Computed values

crystal, space group, case, functional, remark, theoretical smallest direct gap [eV], measured
orthorhombic In4AlP2Sb3, "Imm2, orthorhombic", "biaxial ε∥ = +0.5%, (001) plane", SCAN, doubtful: the gap is so narrow that the bands may be crossed or inverted, 0.070, -
trigonal Sn3SSe5, "P3m1, trigonal", "biaxial ε∥ = -1%, (0001) plane", PBE+D3, -, 0.804, "unstrained Sn3SSe5 (alloy, P-3m1): optical gap 1.41 eV (300 K, piezoreflectance)"